compound & space group & system & theory & result & measured \\
\hline
LaPdGa5 & P4/mmm & - & r2SCAN & a-axis length 4.442 Å; c 7.041 Å & - \\
FeB-type TiB & - & - & r2SCAN & a-axis length 6.102 Å; cell length b 3.048 Å; c 4.557 Å & a = 6.12, b = 3.06, c = 4.56 Å (diffraction, on the paper's own axes) \\
ZrTiCu & P4/nmm & Ag substituting for Ti, 1 in 8 & r2SCAN & a-axis length 3.106 Å; c 10.69 Å; mean dopant–neighbour distance over the 8 closest atoms 2.750 Å; ΔV/V (per-atom volumes) 0.273 % & - \\
strontium rhodium germanide (SrRhGe3) & I4mm & - & r2SCAN & a-axis length 4.459 Å; c 10.13 Å & - \\
AgInSeTe & R3m & - & PBEsol & a-axis length 4.446 Å; c 21.33 Å & - \\
B11 TiAu & P4/nmm & W substituting for Au, 1 in 16 & r2SCAN & a-axis length 3.349 Å; c 6.018 Å; mean dopant–neighbour distance over the 14 closest atoms 3.017 Å; ΔV/V (per-atom volumes) 0.279 % & - \\
hafnium molybdenum nitride (HfMoN) & P4/nmm & Se incorporated on the N sublattice (Se_N), 1 in 8 & r2SCAN & a-axis length 3.237 Å; c 7.906 Å; mean dopant–neighbour distance over the 6 closest atoms 2.475 Å; ΔV/V (per-atom volumes) 5.103 % & - \\
RhPtCuAl intermetallic & F-43m & Mn incorporated on the Cu sublattice (Mn_Cu), 1 in 8 & r2SCAN & a-axis length 5.983 Å; mean dopant–neighbour distance over the 8 closest atoms 2.600 Å; ΔV/V (per-atom volumes) 0.678 % & - \\
tantalum iron sulfide (Ta3FeS6) & P6322 & - & PBEsol & a-axis length 5.662 Å; c 11.44 Å & a = 5.739, c = 12.289 Å (ordered 2s-NbS2 superstructure, X-ray powder diffraction) \\
magnesium zinc oxide (MgZn7O8) & I-42m & P incorporated on the O sublattice (P_O) (next to 4 Zn), 1 in 16 & r2SCAN & a-axis length 4.584 Å; c 18.61 Å; mean dopant–neighbour distance over the 4 closest atoms 2.237 Å; ΔV/V (per-atom volumes) 3.563 % & - \\
Ti4NbCN4 & I4/mmm & - & r2SCAN & a-axis length 3.040 Å; c 21.41 Å & - \\
yttrium sulfide (Y2S3) & Pnma & As incorporated on the S sublattice (As_S) (5-fold site), 8.33% As & r2SCAN & a-axis length 10.67 Å; cell length b 3.894 Å; c 10.59 Å; mean dopant–neighbour distance over the 5 closest atoms 2.919 Å; ΔV/V (per-atom volumes) 1.623 % & - \\
Hf2Ti2SSe7 & P3m1 & Sc substituting for Ti (site 2 of 2), 25% Sc & r2SCAN+D3(BJ) & a-axis length 3.661 Å; c 24.18 Å; mean dopant–neighbour distance over the 6 closest atoms 2.649 Å; ΔV/V (per-atom volumes) 0.801 % & - \\
tetradymite Bi2Te2S & - & Sb incorporated on the Bi sublattice (Sb_Bi), 1 in 14 & HSE06+D3 & a-axis length 4.230 Å; c 30.37 Å; mean dopant–neighbour distance over the 6 closest atoms 2.976 Å; ΔV/V (per-atom volumes) -0.230 % & - \\
LaIr2GeP & P4/nmm & - & r2SCAN & a-axis length 4.177 Å; c 10.12 Å & - \\
cubic BAs & - & Fe incorporated on the B sublattice (Fe_B), 1 in 27 & r2SCAN & a-axis length 4.807 Å; mean dopant–neighbour distance over the 4 closest atoms 2.215 Å; ΔV/V (per-atom volumes) 1.438 % & - \\
Co5Pd3 & R3m & Cu substituting for Co (site 3 of 5), 20% Cu & PBEsol & a-axis length 2.610 Å; c 50.22 Å; mean dopant–neighbour distance over the 12 closest atoms 2.562 Å; ΔV/V (per-atom volumes) 1.139 % & - \\
Na2AgSbCl6 & R3 & Mg substituting for Ag, 1 in 4 & r2SCAN & a-axis length 6.911 Å; c 18.66 Å; mean dopant–neighbour distance over the 6 closest atoms 2.541 Å; ΔV/V (per-atom volumes) -0.236 % & - \\
Ga4AlP3As2 & R3m & In incorporated on the Ga sublattice (In_Ga) (site 1 of 4), 1 in 16 & r2SCAN & a-axis length 3.934 Å; c 48.19 Å; mean dopant–neighbour distance over the 4 closest atoms 2.540 Å; ΔV/V (per-atom volumes) 1.210 % & - \\
InGa3AsSb3 & Amm2 & - & HSE06 & a-axis length 4.336 Å; cell length b 8.650 Å; c 12.28 Å; mass density 5.511 g/cm³; average nearest-neighbour interatomic distance 2.585 Å; mean As–neighbor distance (4 nearest neighbors) 2.575 Å & - \\
AuSnSb & F-43m & Bi substituting for Sb, 1 in 8 & r2SCAN & a-axis length 6.802 Å; mean dopant–neighbour distance over the 4 closest atoms 3.015 Å; ΔV/V (per-atom volumes) 0.543 % & - \\
lead tin selenide (PbSnSe2) & R-3m & Cl incorporated on the Se sublattice (Cl_Se) (next to 6 Pb), 1 in 16 & r2SCAN & a-axis length 4.318 Å; mean dopant–neighbour distance over the 6 closest atoms 3.160 Å; ΔV/V (per-atom volumes) 0.419 % & - \\
Ru2Co3Cu5 intermetallic & P-6m2 & Fe incorporated on the Ru sublattice (Fe_Ru), 25% Fe & r2SCAN & a-axis length 2.573 Å; c 20.48 Å; mean dopant–neighbour distance over the 12 closest atoms 2.512 Å; ΔV/V (per-atom volumes) -0.660 % & - \\
Zr5Sn3 & P63/mcm & Al substituting for Sn, 1 in 12 & r2SCAN & a-axis length 8.497 Å; c 5.797 Å; mean dopant–neighbour distance over the 11 closest atoms 3.045 Å; ΔV/V (per-atom volumes) -0.627 % & - \\